DFT results

[EV93] LiRaFeF₆ (P312, No. 149): magnetization M = 0.56 μ_B/atom
[PET-MAD-S 1.6 (machine-learned potential)] MgHgTe₂ (Pmn2₁, No. 31): bulk modulus B_0 = 37 GPa
[r2SCAN] ScNi₂AsO₆ (R3, No. 146), Cd_Sc, 1 in every 4 substituted: substitutional energy = 7.30 eV
[HSE06] (001)-oriented K₂HgSnSe₄ surface (I-42m, No. 121), slab thickness = 10.4 Å: specific surface energy = 0.60 J/m2
[HSE06] (100)-oriented In₂AlAs₂Sb surface (I-4m2, No. 119), slab thickness = 6.5 Å: calculated energy gap = 0.53 eV
[PBEsol] ScFeCo₂C (P4/mmm, No. 123), neutral Vac_C, 30 atoms per supercell: average DOS within approximately ±0.4 eV of the Fermi level = 0.923 states/eV per atom, spin polarization ratio near the Fermi energy = -37.43 %, net μ_spin per cell = 9.148 μB, largest local magnetic moment (spin contribution) = 1.264 μB
[TM] (001)-oriented Ag₂Se surface (Pnma, No. 62), slab thickness = 13.8 Å (remark: doubtful: the gap is so narrow that the bands may be crossed or inverted): calculated energy gap = 0.07 eV [measured: bulk Ag2Se (P212121): band gap = 0.2 eV (polycrystal)]
[PBEsol] Heusler MgNi₂In, Sn_Mg, 1 in every 8 substituted (remark: doubtful): substitutional energy = -0.03 eV
[PBEsol] (100)-oriented Ba₄Sr₂Ca₃ surface (C2/m, No. 12), slab thickness = 9.4 Å (remark: doubtful): average DOS within approximately ±0.2 eV of the Fermi level = 1.704 states/eV per atom
[TPSS] BaSrSH2 (C2/m) (remark: doubtful: it includes the strain energy of another functional's geometry): energy of mixing ΔE_mix (reference states: Ba₂SH₂ and Sr₂SH₂, both in space group P-3m1) = 11.57 meV per atom
[HSE06+D3] In₂Ga₂SSe₃ (Pm, No. 6), free-standing 2D crystal, 1 layer thick: average nearest-neighbour interatomic distance = 2.462 Å, vertical distance between the top and bottom atoms = 5.144 Å, length of lattice vector a = 3.823 Å, cell length b = 6.669 Å
[PBEsol] Sr₂Cu (C2/m, No. 12), neutral Vac_Cu, 36 atoms per supercell: average DOS within approximately ±0.4 eV of the Fermi level = 0.853 states/eV per atom